AuSbS<sub>2</sub> (space group R-3m, No. 166); r2SCAN; theoretical energy gap 0.00 eV
InGa<sub>2</sub>BN<sub>4</sub> (space group Cm, No. 8); HSE06@PBE; theoretical energy gap 2.20 eV
RuAsP (space group Pmn2<sub>1</sub>, No. 31); PBE0; theoretical energy gap 1.66 eV [observed: RuAsP (phase not stated): optical gap = 0.8 eV (298 K, approximate, sintered powder, diffuse reflectance)]
InGaAlN<sub>3</sub> (space group P3m1, No. 156); PBE; theoretical energy gap 0.84 eV
GaAlN<sub>2</sub> (space group Pmc2<sub>1</sub>, No. 26), -3% axial strain along [010] at fixed cross-section; HSE06; theoretical energy gap 4.55 eV
As, sheet; r2SCAN; theoretical energy gap 1.13 eV
NaTaN2 (space group R-3m), +1.5% biaxial strain in the (0001) plane; PBEsol; theoretical energy gap 1.33 eV
ZnLiAl (space group P4mm, No. 99); PBEsol; theoretical energy gap 0.00 eV
Cd<sub>3</sub>SeTe<sub>2</sub> (space group P3m1, No. 156); PBE0@PBE; theoretical energy gap 1.61 eV
cubic Laves phase LaIr<sub>2</sub>, -4.5% equibiaxial strain in (001); PBEsol; theoretical energy gap 0.00 eV [observed: unstrained LaIr2 (Fd-3m): band gap = 0 eV (a metal, no gap)]
Al3BiO6 (space group R3, No. 146); r2SCANh; theoretical energy gap 3.82 eV
SnSiGe2 (space group P-4m2), -1% uniaxial strain along [100]; PW91; theoretical energy gap 0.00 eV
SnSi<sub>3</sub>O<sub>8</sub> (space group C2/m, No. 12), +0.5% equibiaxial strain in (100); HSE06@PBE; theoretical energy gap 5.37 eV
antimony sesquioxide (space group P-3m1, No. 164); AM05; theoretical energy gap 0.35 eV [observed: Sb2O3 (phase not stated): band gap = 4.2 eV]
Sr<sub>2</sub>HfZrO<sub>6</sub> (space group P4/mmm, No. 123), at p = 10 GPa; HSE06; theoretical energy gap 5.21 eV
perovskite magnesium metagermanate; PBEsol; theoretical energy gap 3.11 eV [observed: MgGeO3 (Pbca): optical gap = 5.68 eV (polycrystal, 295 K, diffuse reflectance)]